Task: estimate the PET-OMAD-S (machine-learned potential) result for hexagonal N₂NbSc [P6̄m2, hexagonal].
Answer: formation enthalpy -1.70 eV/atom

Task: estimate the r2SCAN result for orthorhombic AsBa₂In₃Sb₂Sr [Amm2, orthorhombic].
Answer: formation enthalpy -0.78 eV/atom

Q: What does HSE06 give for cubic CdPtSn [F4̄3m, cubic]?
A: The B0 is 106 GPa.

Task: estimate the r2SCAN+rVV10 result for orthorhombic K₂NbO₆Ta [Imm2, orthorhombic] (remark: doubtful: it includes the strain energy of another functional's geometry).
Answer: formation enthalpy -2.87 eV/atom

Q: What does r2SCAN give for orthorhombic InLu₂Si₂ [Immm, orthorhombic]?
A: The V/N is 20.4 Å³ per atom.

Task: estimate the PET-OMat-S (machine-learned potential) result for YInAl2N4 [C2/m].
Answer: frequency of the lowest Γ-point optical mode (negative values denote imaginary frequencies) 136.1 cm-1

Task: estimate the HISS result for YP [Cmcm].
Answer: calculated E_gap 0.00 eV
Experiment gives YP (Fm-3m) a band gap of 1.0 eV.

Task: estimate the LDA result for fct CoPt.
Answer: magnetic moment 1.04 μB per atom
Experimentally, it has a net moment of 1.2 μB/atom.

Q: What does TPSS give for CrN [P63/mmc] (remark: doubtful: it includes the strain energy of another functional's geometry)?
A: The formation enthalpy is -0.52 eV/atom.
In experiments on CrN (Fm-3m), the formation enthalpy is -117 kJ/mol (298 K).

Q: What does AM05 give for tetragonal CrPPt₅ [P4/mmm, tetragonal] (UUD spin structure)?
A: The electronic DOS in a window of about ±0.4 eV centered on the Fermi energy is 0.796 states/eV per atom, the spin polarization P close to the Fermi level is 21.03 %, the largest single-site spin moment (m_max) is 2.987 Bohr magnetons and the energy relative to the ferromagnetically initialized state is 85.58 meV per Cr atom.

Task: estimate the PBEsol result for tetragonal BeGe₂MgP₄ [I4̄, tetragonal].
Answer: calculated E_gap 1.07 eV

Task: estimate the rVV10 result for monoclinic C₈H₈N₂O₂ [C2/c, monoclinic] (pressure: 3 GPa).
Answer: frequency of the lowest Γ-point optical mode (negative values denote imaginary frequencies) 91.27 cm-1